DFT results

formula  symmetry  system  theory  remark  result  observed
Cd3InGaO6  R3m  O-site N (NO) (site 5 of 6), with 4.17% nitrogen  DFT-HSE06  -  calculated max. energy gap near E_F 1.261 eV; calculated HOMO-LUMO gap 1.261 eV; net μ_spin per cell 1 μB; largest single-site spin moment (m_max) 0.662 μB  -
α-GeTe  R3m  Nb substituting for Ge, 1 in 27  DFT-HSE06  -  calculated max. energy gap near E_F 0.748 eV; calculated HOMO-LUMO gap 0.748 eV; net μ_spin per cell 3 μB; largest single-site spin moment (m_max) 2.132 μB  undoped GeTe (distorted rock salt, R3m): band gap = 0.6 eV
SrPtO3  Cmcm  -  DFT-HSE06  -  calculated max. energy gap near E_F 2.804 eV; calculated HOMO-LUMO gap 2.804 eV  -
In3Ga3Al2P8  P-4  neutral P-on-Ga antisite defect (PGa) (site 2 of 2), 32-atom supercell  DFT-HSE06  doubtful  calculated max. energy gap near E_F 0.811 eV; net μ_spin per cell 0.000 μB  -